crystal & symmetry & system & experiment & method & result \\
\hline
BaAl2GeSe6 & P1 & - & - & HSEsol & net spin moment 0.0 μB/atom \\
CsKCo2O5 & R-3m & - & - & r2SCAN+U & ρ 3.97 g/cm3 \\
FeAgCs$_2$Cl$_6$ double perovskite & - & - & - & r2SCAN+U+rVV10 & net spin moment 0.0 μB/atom \\
SnBrCl & #62 & - & - & r2SCAN+rVV10 & net spin moment 0.0 μB/atom \\
Al$_{12}$Mo & #204 & - & - & r2SCAN & heat of formation -0.1 eV per atom \\
CoCl$_2$ & #14 & - & CoCl2 (R-3m): optical gap 3.35 eV (single crystal, charge-transfer absorption edge) & HSE06 & calculated lowest direct bandgap 3.80 eV \\
Co$_2$CrMoB$_6$ & #38 & - & - & PBE & heat of formation -0.4 eV per atom \\
In$_9$Co$_2$Cs & #191 & - & - & r2SCAN & ρ 7.39 g/cm3; ΔE vs. competing phases 7 meV per atom; cohesive energy E$_c$ 2.76 eV per atom; density of states at the Fermi energy 0.24 per eV per atom \\
PbMg(TeO3)2 & R-3 & - & - & r2SCAN & heat of formation -1.3 eV per atom \\
Sn2SI2 & C2/m & - & Sn2SI2 (Pnma): volume 32.63 Å³/atom (diffraction) & HSEsol & mean atomic volume 35 Å3/atom \\
CrNaCl$_3$ & #9 & - & - & r2SCAN+rVV10 & ρ 2.73 g/cm3; ΔE vs. competing phases 30 meV per atom; cohesive energy E$_c$ 3.46 eV per atom \\
RhFe$_2$Si & #166 & - & - & r2SCAN & ρ 8.39 g/cm3; ΔE vs. competing phases 26 meV per atom; cohesive energy E$_c$ 5.30 eV per atom; density of states at the Fermi energy 0.44 per eV per atom \\
MgSO$_4$ & #82 & - & - & PBE & net spin moment 0.0 μB/atom \\
Eu$_3$SbBr$_3$ & #221 & - & - & r2SCAN & heat of formation -1.9 eV per atom \\
gamma-Fe$_2$SiO$_4$ & #227 & element: Fe & - & PBEsol+U+V & mean U_LR 6.96 eV; metal–ligand Hubbard ⟨V⟩ (LR) 0.72 eV; d character of the VBM (PBEsol+U+V) 19 % \\
SrTlBr$_3$ & #62 & - & - & r2SCAN & heat of formation -1.8 eV per atom \\